DFT results

At the DD-RSH-CAM level, ZrGe$_5$N$_8$ in No. 166 shows a calculated electronic band gap of 2.4 eV.

According to MS-B86bl, Hf$_6$CNO in No. 149 (-1.5% [1$\bar{1}$00] uniaxial strain) has a calculated electronic band gap of 0.0 eV.

According to DD-RSH-CAM, MnTe in Cmc21 (+2.4% biaxial strain in the (100) plane) has a calculated electronic band gap of 3.0 eV. In the lab, MnTe (P63/mmc) shows a band gap of 1.3 eV (roughly, an indirect gap, at liquid-helium temperature, on a bulk sample).

According to HSE06, Al6P5As in C222 (+1.6% uniaxial strain along [010]) has a calculated electronic band gap of 2.1 eV.

According to optB86b-vdW, HfV3C2N2 in Pmmm has a calculated electronic band gap of 0.0 eV.

According to r²SCAN+rVV10, GaInAl2O6 in P-3m1 has a calculated electronic band gap of 3.4 eV.

According to HSE06, GaBP2 in P3m1 (+0.8% biaxial strain in the (10-10) plane) has a calculated electronic band gap of 1.0 eV.

According to LDA, Ti$_4$IrRh intermetallic in No. 123 has a calculated electronic band gap of 0.0 eV.